DFT-PBEsol run on HfGeO4 in P4/nbm (remark: doubtful) finished: reciprocal of the direction-averaged inverse hole effective mass = 2.048 m_e
rev-vdW-DF2 run on Al7As4Sb3 in R3m, (0001) plane strained biaxially by -4.5% (remark: doubtful: the gap is so narrow that the bands may be inverted) finished: effective mass of electrons = 0.31 m_e
DFT-PBEsol run on ordered Hg3SnSe3.5Te0.5 in Pm finished: mean bond length between the Hg site and its 6 nearest neighbours = 2.899 Å
BLYP run on ScInO3 in R32 finished: theoretical energy gap = 2.99 eV
TPSS run on NaSH in Pbcm (remark: doubtful: it includes the strain energy of another functional's geometry) finished: E_f = -0.69 eV/atom [experiment: NaSH (II, R-3m): formation enthalpy = -56.5 kcal/mol]
DFT-PBE run on TiSiC2 in P3m1, (0001) plane strained biaxially by -1.2% finished: strain-induced change in total energy = 3.427 meV atom⁻¹, mean in-plane stress σ∥ (positive = tensile) = -3.912 GPa
rVV10 run on Y2Ge2Te5 in P-3m1, P-3m1 chemical order, 29% hetero-pairs finished: cell parameter a = 4.365 Å, c lattice constant = 17.56 Å, crystal density = 5.507 g cm⁻³, average nearest-neighbor distance ⟨dNN⟩ = 3.032 Å
DFT-PBEsol run on epsilon-TaN in P-62m, (10-10) plane strained biaxially by -0.75% finished: atomic volume = 11.1 Å³ per atom [experiment: unstrained TaN (P-62m): volume = 11.34 Å³/atom (diffraction)]
PBE+SOC run on HfSiC2 in P63mc, +1.5% biaxial strain in the (10-10) plane, other dimensions held finished: strain-induced change in total energy = 7.030 meV atom⁻¹, mean in-plane stress σ∥ (positive = tensile) = 5.479 GPa
revTPSS run on wurtzite BeSe finished: atomic volume = 17.2 Å³ per atom
SevenNet-0 (machine-learned potential) run on ordered Sn0.25Ge0.25Si0.5O2 in Imm2, (010) plane strained biaxially by +2% finished: atomic volume = 9.9 Å³ per atom
DFT-r2SCAN run on Si4Ge3C in P-43m finished: cell parameter a = 5.243 Å, crystal density = 3.944 g cm⁻³, average nearest-neighbor distance ⟨dNN⟩ = 2.152 Å, shortest C nearest-neighbour distance = 2.025 Å, d_max from C to its first coordination shell = 2.025 Å